Q: What does r2SCAN give for TiAl3-type Pd3In (I4/mmm) (-2% biaxial strain in the (001) plane)?
A: The cell parameter a is 4.044 Å, the unit-cell parameter c is 7.778 Å, the mass density is 11.33 g/cc, the average distance from each atom to its closest neighbor is 2.805 Å, the shortest center-to-vertex distance in the Pd coordination polyhedron is 2.805 Å and the maximum first-shell Pd–neighbour separation r_max is 2.859 Å.
As measured, unstrained Pd3In (I4/mmm) has a = 4.1, c = 7.476 Å.

Task: estimate the HSE06 result for orthorhombic Sn2SiGeO8 (Pmma).
Answer: cell parameter a 6.332 Å, b-axis length 2.988 Å, unit-cell parameter c 12.96 Å, mass density 6.313 g/cc and average distance from each atom to its closest neighbor 1.874 Å

Task: estimate the r2SCAN result for tetragonal Au4NbMg3 (P4/mmm) (under biaxial strain of +1% in the (001) plane).
Answer: cell parameter a 3.140 Å, unit-cell parameter c 14.20 Å, mass density 11.31 g/cc, average distance from each atom to its closest neighbor 2.833 Å, shortest center-to-vertex distance in the Au coordination polyhedron 2.821 Å and maximum first-shell Au–neighbour separation r_max 3.140 Å

Task: estimate the rVV10 result for triclinic C6H14Cl2N2O2Zn (P-1).
Answer: cell parameter a 6.998 Å, b-axis length 8.591 Å, unit-cell parameter c 10.57 Å, mass density 1.666 g/cc, average distance from each atom to its closest neighbor 1.231 Å and shortest center-to-vertex distance in the Zn coordination polyhedron 2.069 Å

Q: What does r2SCAN give for rhombohedral WY6O12 (R-3)?
A: The cell parameter a is 9.769 Å, the unit-cell parameter c is 9.328 Å, the mass density is 5.875 g/cc and the average distance from each atom to its closest neighbor is 2.096 Å.
As measured, WY6O12 (R-3) has a = 9.751, c = 9.332 Å (diffraction). As measured, WY6O12 (Fm-3m) has a density of 6000 kg/m³.

Q: What does r2SCAN give for Sc4In3N7 (I4/mmm) (at 3 GPa)?
A: The cell parameter a is 3.220 Å, the unit-cell parameter c is 31.97 Å, the mass density is 6.236 g/cc, the average distance from each atom to its closest neighbor is 2.233 Å, the shortest center-to-vertex distance in the In coordination polyhedron is 2.277 Å and the maximum first-shell In–neighbour separation r_max is 2.342 Å.

Task: estimate the PBEsol result for rhombohedral Cu4AgPt2Ru (R-3m).
Answer: cell parameter a 4.215 Å, unit-cell parameter c 20.59 Å, mass density 13.42 g/cc, average distance from each atom to its closest neighbor 2.550 Å, shortest center-to-vertex distance in the Pt coordination polyhedron 2.530 Å and maximum first-shell Pt–neighbour separation r_max 3.007 Å

Task: estimate the r2SCAN result for La4Ti3O12 (R-3).
Answer: cell parameter a 5.565 Å, unit-cell parameter c 26.20 Å, mass density 6.317 g/cc, average distance from each atom to its closest neighbor 2.024 Å, shortest center-to-vertex distance in the Ti coordination polyhedron 1.870 Å and maximum first-shell Ti–neighbour separation r_max 2.097 Å
Measurements on it find a = 5.551, c = 26.178 Å (12R).

Task: estimate the r2SCAN result for tetragonal Ag3Au4Pd (I4/mmm) (under biaxial strain of +1.2% in the (001) plane).
Answer: cell parameter a 4.138 Å, unit-cell parameter c 15.99 Å, mass density 14.77 g/cc, average distance from each atom to its closest neighbor 2.867 Å, shortest center-to-vertex distance in the Au coordination polyhedron 2.858 Å and maximum first-shell Au–neighbour separation r_max 2.926 Å

Q: What does r2SCAN+D3(BJ) give for triclinic C8H6N2O2Te4 (P-1) (under biaxial strain of -2% in the (010) plane)?
A: The cell parameter a is 4.104 Å, the b-axis length is 6.922 Å, the unit-cell parameter c is 11.47 Å, the mass density is 3.575 g/cc, the average distance from each atom to its closest neighbor is 1.365 Å and the shortest center-to-vertex distance in the H coordination polyhedron is 1.086 Å.

Q: What does r2SCAN give for tetragonal Ni4HfS4 (I-42m) (under biaxial strain of +1% in the (110) plane)?
A: The cell parameter a is 5.324 Å, the unit-cell parameter c is 10.52 Å, the mass density is 6.033 g/cc, the average distance from each atom to its closest neighbor is 2.227 Å, the shortest center-to-vertex distance in the Hf coordination polyhedron is 2.392 Å and the maximum first-shell Hf–neighbour separation r_max is 2.713 Å.

Q: What does PBEsol give for double perovskite PtZnLa2O6?
A: The cell parameter a is 5.540 Å, the b-axis length is 5.716 Å, the unit-cell parameter c is 9.627 Å, the mass density is 8.447 g/cc, the average distance from each atom to its closest neighbor is 2.100 Å and the angle between the a and c axes of the conventional cell is 125.1 °.
As measured, it has a = 5.594, b = 5.688 Å (X-ray powder Rietveld, on the paper's own axes).

Task: estimate the HSE06 result for rhombohedral AlBiO3 (R3c) (under biaxial strain of +0.5% in the (11-20) plane).
Answer: cell parameter a 5.382 Å, unit-cell parameter c 13.42 Å, mass density 8.434 g/cc, average distance from each atom to its closest neighbor 1.946 Å, shortest center-to-vertex distance in the Bi coordination polyhedron 2.256 Å and maximum first-shell Bi–neighbour separation r_max 2.570 Å
In experiments on unstrained AlBiO3 (R3c), a = 5.375, c = 13.391 Å (powder). In experiments on unstrained AlBiO3 (perovskite, R3c), the density is 8.201 g/cm³ (from unit-cell volume).

Task: estimate the PBEsol result for triclinic Cu2PbSr3O6 (P1) (ordered C2 structure).
Answer: cell parameter a 5.253 Å, b-axis length 5.254 Å, unit-cell parameter c 6.798 Å, mass density 6.695 g/cc and average distance from each atom to its closest neighbor 2.119 Å

Q: What does PBEsol give for orthorhombic Zn3PbS2Se2 (Cmm2)?
A: The cell parameter a is 7.792 Å, the b-axis length is 9.064 Å, the unit-cell parameter c is 5.247 Å, the mass density is 5.606 g/cc and the average distance from each atom to its closest neighbor is 2.416 Å.

Task: estimate the r2SCAN result for monoclinic Al2Ti6PN (C2/m).
Answer: cell parameter a 10.87 Å, b-axis length 3.212 Å, unit-cell parameter c 8.742 Å, mass density 4.202 g/cc, average distance from each atom to its closest neighbor 2.279 Å and angle between the a and c axes of the conventional cell 91.20 °

Q: What does r2SCAN give for tetragonal Au3AgPd20 (I4/mmm) (+1.6% axial strain in the [110] direction)?
A: The cell parameter a is 5.586 Å, the unit-cell parameter c is 23.63 Å, the mass density is 12.74 g/cc, the average distance from each atom to its closest neighbor is 2.749 Å, the shortest center-to-vertex distance in the Ag coordination polyhedron is 2.793 Å and the maximum first-shell Ag–neighbour separation r_max is 2.864 Å.

Q: What does HSE06 give for cubic CaF2 (Fm-3m) (+1% axial strain in the [111] direction)?
A: The cell parameter a is 5.474 Å, the mass density is 3.161 g/cc, the average distance from each atom to its closest neighbor is 2.365 Å, the shortest center-to-vertex distance in the Ca coordination polyhedron is 2.365 Å, the maximum first-shell Ca–neighbour separation r_max is 2.387 Å and the mean transverse normal strain is -0.322 %.
As measured, unstrained CaF2 (Fm-3m) has a density of 3.18 g/cm³ (natural). As measured, unstrained CaF2 (cubic, Fm-3m) has a = 5.46 Å.

Task: estimate the PBEsol result for orthorhombic TiHf2SiO8 (Cmm2).
Answer: cell parameter a 6.479 Å, b-axis length 6.530 Å, unit-cell parameter c 6.046 Å, mass density 7.282 g/cc, average distance from each atom to its closest neighbor 1.891 Å and shortest center-to-vertex distance in the O coordination polyhedron 1.796 Å

Q: What does HSE06 give for monoclinic Mg6Te5Se (C2/m)?
A: The cell parameter a is 7.168 Å, the b-axis length is 12.42 Å, the unit-cell parameter c is 7.160 Å, the mass density is 4.769 g/cc, the average distance from each atom to its closest neighbor is 2.853 Å and the angle between the a and c axes of the conventional cell is 109.5 °.

Task: estimate the r2SCAN+rVV10 result for orthorhombic ordered SnSe0.5Te0.5 (Pmn21) (+2.4% axial strain in the [100] direction).
Answer: cell parameter a 4.374 Å, b-axis length 11.91 Å, unit-cell parameter c 4.634 Å, mass density 6.108 g/cc, average distance from each atom to its closest neighbor 2.843 Å and shortest center-to-vertex distance in the Sn coordination polyhedron 2.727 Å

Task: estimate the HSE06+D3 result for triclinic C34H54S2 (P-1).
Answer: cell parameter a 4.086 Å, b-axis length 5.867 Å, unit-cell parameter c 31.10 Å, mass density 1.187 g/cc and average distance from each atom to its closest neighbor 1.127 Å

Task: estimate the HSE06 result for trigonal Ga3Ca3Si2SbO14 (P321).
Answer: cell parameter a 8.130 Å, unit-cell parameter c 4.998 Å, mass density 4.245 g/cc and average distance from each atom to its closest neighbor 1.820 Å

Q: What does r2SCAN give for triclinic Pb2Ba7Li2P12O40 (P-1)?
A: The cell parameter a is 7.594 Å, the b-axis length is 7.852 Å, the unit-cell parameter c is 15.86 Å, the mass density is 4.376 g/cc and the average distance from each atom to its closest neighbor is 1.694 Å.
As measured, Pb2Ba7Li2P12O40 (P-1) has a = 7.548, b = 7.838, c = 15.829 Å (296 K, X-ray diffraction, on the paper's own axes).